Compound  Symmetry  System  Method  Gibbs free energy relative to the stable Pourbaix phases at 1.23 V and pH 7 [eV per atom]  Dissolved plus gaseous atom fraction on an O- and H-free basis (pH = 7, E = 1.23 V) [%]  V(O-containing solid products)/V(parent) at pH 7, E = 1.23 V
zinc rhodium oxide spinel  -  pH: 7  a Pourbaix diagram (r2SCAN, with tabulated energies of ions and oxides)  0.15  33  0.8
intermetallic Ni5Pd7  C2/m  pH: 7  a Pourbaix diagram (r2SCAN, with tabulated energies of ions and oxides)  1.58  42  1.1
GeO5SrZr  C2/c  pH: 7  a Pourbaix diagram (r2SCAN+rVV10, with tabulated energies of ions and oxides)  0.13  33  0.6
Sr2Zr7O16  R-3  pH: 7  a Pourbaix diagram (r2SCAN, with tabulated energies of ions and oxides)  0.09  22  0.8